First-principles data

## F6 In1 Mo1 Na1 [#149], on the lattice of NaInTiF6
PBEsol results
magnetization M: 0.22 μB/atom

## C8H6Se2 [P21/c]
PET-OMat-S+D3(BJ) (machine-learned potential) results
min. optical phonon freq. at Γ (imag. as negative): 29.34 1/cm

## Ca4SbBr5 [C2/m], +1.5% uniaxial strain along [010]
PBEsol results
average volume per atom: 32.6 A^3/atom

## SnSSe [P63mc], +3% biaxial strain in the (0001) plane, other dimensions held
r²SCAN+D3(BJ) results
nearest-neighbor distance averaged over all atoms: 2.662 angstrom
shortest S–neighbor distance in the first coordination shell: 2.636 angstrom
longest S bond length in the first coordination shell: 2.636 angstrom

## Pb2 S1 Te4 Zn3 [#160], on the lattice of Cd2Zn3STe4
r²SCAN results
hole eff. mass (directional harmonic avg.): 0.410 m_0

## Ag1 Co4 Cu1 [#38]
vdW-DF-C09 results
remark: doubtful: it includes the strain energy of another functional's geometry
formation enthalpy: 0.29 eV per atom

## C3H12AlN [R3m], +3.6% biaxial strain in the (11-20) plane
r²SCAN results
remark: doubtful
hole eff. mass (directional harmonic avg.): 3.431 m_0

## LaAu3O4 [Pm-3n]
HSEsol results
average volume per atom: 14.2 A^3/atom

## Fe3Se4 [P63/m], on the lattice of Ti3Se4
PBEsol results
magnetization M: 0.76 μB/atom
experiment: unstrained Fe3Se4 (C2/m): saturation moment per atom = 0.1286 μB (powder, experimental value quoted from Lambert-Andron 1969)

## Ir2 Nb1 Sb2 Y1 [#31]
HSE06 results
calculated minimum vertical band gap: 1.739 eV

## FeNi2Co2Pt4 [Cm]
PET-OMat-S (machine-learned potential) results
bulk modulus K: 98 GPa

## Bi2 Ga1 Ge1 [#225]
HSE06 results
min. optical phonon freq. at Γ (imag. as negative): 60.11 1/cm

## Rb2 Se5 Si2 [#15]
HSE06 results
calculated minimum vertical band gap: 3.513 eV

## Ba2 Sr2 Zn1 [#139], +1.5% uniaxial strain along [100]
r²SCAN results
lattice constant c: 27.59 angstrom
ρ_calc: 3.485 g cm⁻³
nearest-neighbor distance averaged over all atoms: 3.796 angstrom
shortest Zn–neighbor distance in the first coordination shell: 3.535 angstrom
longest Zn bond length in the first coordination shell: 3.535 angstrom
⟨ε_⊥⟩: -0.411 %

## LaFeSi3 [I4mm], -1.5% uniaxial strain along [110]
PBEsol+DMFT results
largest persistent d-electron local moment in the paramagnet: 0.178 μB
largest instantaneous d-shell magnetic moment: 1.649 μB
effective mass enhancement: 1.199

## Sb3AsSeS2 [Cm], on the lattice of Tl3AsSeS2
r²SCAN+rVV10 results
nearest-neighbor distance averaged over all atoms: 2.459 angstrom
mean distance between the antimony site and the 2 closest atoms: 2.654 angstrom

## Co4 Ga3 Sn1 [#123], -1.5% uniaxial strain along [100]
PBEsol results
density of states within about 0.2 eV of the Fermi energy: 0.614 states/eV per atom
E_strained − E_unstrained: 1.747 meV per atom
σ_uniaxial (tensile > 0): -2.970 GPa

## Ag1 Cu8 [#162]
MACE-MPA-0 (machine-learned potential) results
average volume per atom: 12.8 A^3/atom

## Al7 Co2 Ni3 Pt2 [#123], on the lattice of Ir2Pt2Ni3Al7
HSE06 results
calculated E_g: 0.00 eV

## Ag4 Pt1 Sr1 [#187]
r²SCAN results
average volume per atom: 20.8 A^3/atom

## Hg3 Mg3 Se4 Te2 [#156]
HSE06 results
average volume per atom: 30.0 A^3/atom

## Se4 Sn3 Te2 Zn3 [#156]
r²SCAN results
average volume per atom: 32.0 A^3/atom

## TiCoNi2 [P4/mmm], -1% biaxial strain in the (001) plane
PBEsol results
orbital magnetic moment of the most magnetic element: 0.024 μB
E_strained − E_unstrained: 2.505 meV per atom
mean in-plane stress (negative in compression): -3.552 GPa

## Fe3Ir3Co8 [Cmmm], +3% uniaxial strain along [010], other dimensions held
PBEsol results
nearest-neighbor distance averaged over all atoms: 2.484 angstrom
shortest Ir–neighbor distance in the first coordination shell: 2.536 angstrom
longest Ir bond length in the first coordination shell: 2.675 angstrom

## Co1 Ir1 Mn1 Pb1 [#216]
TPSS results
density of states within about 0.2 eV of the Fermi energy: 0.315 states/eV per atom
mean Fermi velocity ⟨v_F⟩: 5.879 10⁵ m/s
spin polarization near E_F: 66.17 %
max. atomic spin moment m_s: 3.481 μB

## Cu2 Fe1 Ga1 [#225], at 6 GPa
r²SCAN results
magnetization M: 0.74 μB/atom

## Ba1 Fe1 Hf1 La1 O6 [#82]
vdW-DF2 results
remark: not the ground state
calculated E_g: 0.51 eV

## Fe1 Ge2 Mg6 [#189], -3% biaxial strain in the (11-20) plane
PBEsol results
magnetization M: 0.16 μB/atom

## Fe1 Mn1 S2 [#115], -1.5% biaxial strain in the (001) plane, other dimensions held
PBEsol+DMFT results
remark: not the ground state
largest persistent d-electron local moment in the paramagnet: 1.737 μB
largest instantaneous d-shell magnetic moment: 2.580 μB
effective mass enhancement: 3.065

## AsP3 [R3m], -1.5% biaxial strain in the (0001) plane
rev-vdW-DF2 results
remark: doubtful: it relaxed to a cell whose proportions differ from the given one's by over 8%
density of states within about 0.2 eV of the Fermi energy: 0.202 states/eV per atom
mean Fermi velocity ⟨v_F⟩: 6.115 10⁵ m/s
E_strained − E_unstrained: 3.205 meV per atom
mean in-plane stress (negative in compression): -1.250 GPa

## Hf2 S4 Se6 Sn3 [#156]
rev-vdW-DF2 results
average volume per atom: 24.5 A^3/atom

## Co3 Ni3 W2 [#155]
MACE-MPA-0 (machine-learned potential) results
formation enthalpy: -0.01 eV per atom